Computed values

Within hybrid DFT (HSE06), Ba3Ta6Si4O26 in P-62m is found to have a calculated lowest direct bandgap of 4.65 eV. Within hybrid DFT (HSE06), RbInO2 in R-3m is found to have a calculated lowest direct bandgap of 3.82 eV, a calculated energy gap including spin-orbit interaction of 3.63 eV, a D$_{calc}$ of 6.23 g cm⁻³ and a decomposition energy ΔE$_d$ (compound minus competing phases) of -27 meV atom⁻¹. Ag$_3$(SO$_4$)$_4$ in P-1 was studied in hybrid DFT (HSE06), where its calculated lowest direct bandgap equals 1.73 eV. Within hybrid DFT (HSE06), Cs$_3$LuH$_6$ in C2/m is found to have a calculated lowest direct bandgap of 3.80 eV, a calculated energy gap including spin-orbit interaction of 3.73 eV, a D$_{calc}$ of 3.89 g cm⁻³ and a decomposition energy ΔE$_d$ (compound minus competing phases) of 49 meV atom⁻¹. Within hybrid DFT (HSE06), Zr(TeO$_3$)$_2$ in P2$_1$/c is found to have a calculated lowest direct bandgap of 4.81 eV. LiMg$_2$Cd$_2$AlTe$_6$ in C222 was studied in HSE06+D3, where its calculated lowest direct bandgap equals 2.70 eV, its calculated energy gap including spin-orbit interaction equals 2.41 eV, its D$_{calc}$ equals 4.78 g cm⁻³ and its decomposition energy ΔE$_d$ (compound minus competing phases) equals 28 meV atom⁻¹. lithium gallium telluride (LiGaTe$_2$) in P4$_1$2$_1$2 was studied in hybrid DFT (HSE06), where its calculated lowest direct bandgap equals 2.49 eV and its calculated energy gap including spin-orbit interaction equals 1.84 eV. In experiments on LiGaTe2 (I-42d), the band gap is 2.41 eV. Y3Ga5O12 in Ia-3d was studied in hybrid DFT (HSE06), where its calculated lowest direct bandgap equals 5.36 eV, its calculated energy gap including spin-orbit interaction equals 5.35 eV, its D$_{calc}$ equals 5.79 g cm⁻³ and its decomposition energy ΔE$_d$ (compound minus competing phases) equals -49 meV atom⁻¹. When it is measured, the optical gap is 5.5 eV (295 K, absorption onset), the optical gap is 5.93 eV (8 K, host exciton peak) and the density is 5.799 g/cm³ (garnet). scheelite-type lead molybdate was studied in hybrid DFT (HSE06), where its calculated lowest direct bandgap equals 3.77 eV and its calculated energy gap including spin-orbit interaction equals 3.48 eV. Within hybrid DFT (HSE06), SrCaBiTaO6 in R3 is found to have a calculated lowest direct bandgap of 5.12 eV and a calculated energy gap including spin-orbit interaction of 4.31 eV. Within hybrid DFT (HSE06), Ca$_2$Al$_2$Ge$_2$Te in P6$_3$mc is found to have a calculated lowest direct bandgap of 0.57 eV and a calculated energy gap including spin-orbit interaction of 0.22 eV. Within hybrid DFT (HSE06), BaPbS2 in P21/c is found to have a calculated lowest direct bandgap of 2.23 eV. AlP in P-3m1 was studied in hybrid DFT (HSE06), where its calculated lowest direct bandgap equals 2.40 eV. In experiments on AlP (zincblende, F-43m), the smallest direct gap is 3.62 eV (298 K). Within hybrid DFT (HSE06), BAs3O6 in P21 is found to have a calculated lowest direct bandgap of 5.45 eV, a calculated energy gap including spin-orbit interaction of 5.43 eV, a D$_{calc}$ of 3.06 g cm⁻³ and a decomposition energy ΔE$_d$ (compound minus competing phases) of 19 meV atom⁻¹. Within hybrid DFT (HSE06), Tl$_2$MgS$_2$ in Ibam is found to have a calculated lowest direct bandgap of 2.07 eV. Within hybrid DFT (HSE06), BaVO$_3$Cl in Pnma is found to have a calculated lowest direct bandgap of 3.68 eV. Ba$_3$Ga$_3$Ge$_2$NbO$_{14}$ in P321 was studied in hybrid DFT (HSE06), where its calculated lowest direct bandgap equals 5.14 eV. ordered MgSe$_{0.5}$S$_{0.5}$ in P4/mmm was studied in hybrid DFT (HSE06), where its calculated lowest direct bandgap equals 3.21 eV and its calculated energy gap including spin-orbit interaction equals 3.00 eV. Within hybrid DFT (HSE06), Mg$_6$V$_2$O$_9$ in P-31m is found to have a calculated lowest direct bandgap of 2.88 eV, a D$_{calc}$ of 3.95 g cm⁻³ and a decomposition energy ΔE$_d$ (compound minus competing phases) of 51 meV atom⁻¹. Within hybrid DFT (HSE06), Al$_2$SiS$_2$ in R-3m is found to have a calculated lowest direct bandgap of 2.05 eV. Within hybrid DFT (HSE06), GaAsO$_3$ in P-1 is found to have a calculated lowest direct bandgap of 5.22 eV. PtSiS in Pbca was studied in hybrid DFT (HSE06), where its calculated lowest direct bandgap equals 2.06 eV and its calculated energy gap including spin-orbit interaction equals 1.89 eV. Within r2SCAN0, BaCa$_2$Br$_6$ in P-31m is found to have a calculated lowest direct bandgap of 7.01 eV, a D$_{calc}$ of 3.48 g cm⁻³ and a decomposition energy ΔE$_d$ (compound minus competing phases) of 23 meV atom⁻¹. Within r2SCAN+rVV10, LiIn$_5$Se$_4$S$_4$ in F-43m is found to have a calculated lowest direct bandgap of 0.58 eV.